DFT results

PET-OMat-S (machine-learned potential) predicts that Bi1 O3 Rb1 (Pm-3m) (ε = -2.4% along [110], all other strain components zero) has a strain energy of 4.971 meV/atom and an axial stress under uniaxial loading (tensile positive) of -4.198 GPa.

DFT-PBEsol gives Mo2 N5 Nb3 (R-3m) a density of states within about 0.2 eV of the Fermi energy of 0.606 states/eV per atom.

DFT-r2SCAN gives B2 CoGa (Pm-3m) (-4.5% biaxial strain in (001), no Poisson relaxation) (remark: doubtful: differences from other cells or methods may come from unequal k-meshes, smearings or other settings; without LO-TO splitting) a highest phonon wavenumber at q = 0 (without LO–TO splitting) of 304 cm⁻¹.

PBE+D3(BJ) predicts that Ruddlesden–Popper Sr3Co2O5Cl2 (under uniaxial strain of -1.5% in the [110] direction) has a strain averaged over the two transverse directions of 0.501 %.

PBE+D4 gives CdHgSTe (Pmm2) (+1% biaxial strain in the (001) plane) a volume per atom of 30.4 Å3/atom.

PBE+D3(BJ) predicts that Pt2 S1 Se3 (Cm) ((100) in-plane biaxial strain of +0.8%) has a density of states within about 0.2 eV of the Fermi energy of 0.202 states/eV per atom, a strain energy of 1.442 meV/atom and a half-trace of the in-plane stress tensor (compression negative) of 1.591 GPa.

MACE-MPA-0 (machine-learned potential) predicts that strontium hafnate (SrHfO3) (P4/mbm) has a volume per atom of 14.0 Å3/atom.

DFT-PBE predicts that CaCl2-type calcium bromide (Pnnm) (under uniaxial strain of +1% in the [010] direction) has an electron effective mass m* of 0.80 m₀.

DFT-r2SCAN predicts that TiRu3O8 (C2/m) (-1% uniaxial strain along [001]) has a lattice parameter a of 9.123 Å, a unit-cell edge length b of 6.118 Å, a unit cell dimension c of 4.503 Å, a ρ of 6.331 g/cm3, a mean distance to the closest neighbouring atom of 1.939 Å and a shortest bond length from O to its first coordination sphere of 1.936 Å.

Measurements on Mg2Sn (Fm-3m) at ambient pressure find a band gap of 0.36 eV. WC predicts that antifluorite magnesium stannide (under an applied pressure of 8 GPa) (remark: doubtful: the gap is so narrow that the bands may be crossed or inverted) has a computed band gap of 0.06 eV.

In the lab, CoO (Fm-3m) shows a volume of 9.68 Å³/atom (diffraction). DFT-PBE predicts that rock-salt CoO (Fm-3m) (remark: not the ground state) has a volume per atom of 9.5 Å3/atom.

As measured, Ba2SiO4 (Pnma) has a = 7.507, b = 5.811, c = 10.22 Å (powder XRD, on the paper's own axes). As measured, Ba2SiO4 (Pnma) at ambient pressure has a density of 5.4 g/cm³. DFT-PBEsol predicts that orthorhombic Ba2SiO4 (Pnma) (at 6 GPa) has a lattice parameter a of 7.361 Å, a unit-cell edge length b of 5.611 Å, a unit cell dimension c of 9.916 Å, a ρ of 5.947 g/cm3, a mean distance to the closest neighbouring atom of 1.910 Å and a shortest bond length from O to its first coordination sphere of 1.629 Å.

DFT-PBE gives Ca1 O4 Rh2 (Fd-3m) (+4.5% shear, axes [001] and [110]) (remark: doubtful) a hole effective mass (harmonic mean over directions) of 2.316 m₀.

SevenNet-l3i5 (machine-learned potential) gives Al4 Co1 Fe2 Rh1 (P4/mmm) a bulk elastic modulus of 209 GPa.

PBE+D3(BJ) predicts that C2 Ge1 Sn3 (I-4m2) has a volume per atom of 19.8 Å3/atom.

PBE+D3(BJ) predicts that Nb1 S4 W1 (P-6m2) ((0001) in-plane biaxial strain of +2%) has a relative change in the (0001) interplanar spacing of -0.424 %.